DFT results

Compound & Space group & Method & V_0 (MLIP-relaxed structure) [A^3/atom] & Formation energy ΔE_f with structures relaxed and evaluated by a machine-learned interatomic potential [eV/atom] & Machine-learned force field energy above the hull of competing phases at MLFF-optimised geometries [meV atom⁻¹] & expt. \\
\hline
Ba2SnGeO6 & P-1 & the learned potential PET-MAD, at its own relaxed structure and not DFT's & 16.36 & -2.457 & 40 & - \\
Hf2ON2 & Pnma & the learned potential PET-MAD, at its own relaxed structure and not DFT's & 10.85 & -2.369 & 99 & - \\
Zr4Nb4Al5 & C2/m & the learned potential PET-MAD, at its own relaxed structure and not DFT's & 18.73 & -0.373 & 68 & - \\
Y2Ti3B2 & C2/c & the learned potential PET-MAD, at its own relaxed structure and not DFT's & 17.09 & -0.166 & 362 & - \\
RuSi3As3 & Pbca & the learned potential PET-MAD, at its own relaxed structure and not DFT's & 19.15 & -0.066 & 223 & - \\
HP1-SiS2 & P21/c & the learned potential PET-MAD, at its own relaxed structure and not DFT's & 24.35 & -0.747 & 12 & SiS2 (I-42d): volume = 21.34 Å³/atom (diffraction); SiS2 (Ibam): formation enthalpy = -250.6 kJ/mol (298 K) \\
MgPtMoO6 & P321 & the learned potential PET-MAD, at its own relaxed structure and not DFT's & 10.45 & -1.738 & 125 & - \\
Pd2C & P-31m & the learned potential PET-MAD, at its own relaxed structure and not DFT's & 13.31 & 0.053 & 53 & - \\
Ga2TiO5 & Cc & the learned potential PET-MAD, at its own relaxed structure and not DFT's & 12.79 & -2.450 & 110 & - \\
Ag2ZrS3 & Cmc21 & the learned potential PET-MAD, at its own relaxed structure and not DFT's & 21.54 & -0.950 & 7 & - \\
BaIrTe3 & P21 & the learned potential PET-MAD, at its own relaxed structure and not DFT's & 34.01 & -0.844 & 234 & - \\
MnZnGe & P4/nmm & the learned potential PET-OMATPES, at its own relaxed structure and not DFT's & 14.85 & -0.112 & 57 & - \\
Al4Ge3 & R-3m & the learned potential PET-MAD, at its own relaxed structure and not DFT's & 21.82 & 0.070 & 70 & - \\
Bi2IrO6 & Pca21 & the learned potential PET-MAD, at its own relaxed structure and not DFT's & 12.69 & -1.068 & -2 & - \\
SrSc2O4 & P21/m & the learned potential PET-MAD, at its own relaxed structure and not DFT's & 14.42 & -3.623 & 44 & - \\
Ni2ZnAs2 & P3m1 & the learned potential PET-OMATPES, at its own relaxed structure and not DFT's & 14.34 & -0.120 & 166 & - \\
MgPtP2 & P21 & the learned potential PET-MAD, at its own relaxed structure and not DFT's & 19.03 & -0.669 & 150 & - \\
MgCoCuZn2As3 & P1 & the learned potential PET-OMATPES, at its own relaxed structure and not DFT's & 16.82 & -0.220 & 120 & - \\
WN2 & P-6m2 & the learned potential PET-MAD, at its own relaxed structure and not DFT's & 9.52 & -0.329 & 81 & WN2 (R-3m): volume = 13.18 Å³/atom (diffraction) \\
Y3Pt5Si & Imma & the learned potential PET-MAD, at its own relaxed structure and not DFT's & 18.94 & -1.283 & -9 & - \\
Nb5Si6 & P-1 & the learned potential PET-MAD, at its own relaxed structure and not DFT's & 15.87 & -0.464 & 164 & - \\
TiO2 & Cmc21 & the learned potential PET-MAD, at its own relaxed structure and not DFT's & 10.77 & -3.281 & 60 & TiO2 (P42/mnm): volume = 10.41 Å³/atom (diffraction); TiO2 (phase not stated): formation enthalpy = -944.7 kJ/mol (from enthalpy of combustion of the metal) \\
P3N4 & C2/m & the learned potential PET-MAD, at its own relaxed structure and not DFT's & 11.54 & -0.239 & 132 & - \\
AlCrSe3 & C2/m & the learned potential PET-OMATPES, at its own relaxed structure and not DFT's & 24.09 & -0.948 & 58 & - \\
Ba2Bi3 & Immm & the learned potential PET-MAD, at its own relaxed structure and not DFT's & 39.22 & -0.961 & -23 & volume = 38.43 Å³/atom (293 K, diffraction) \\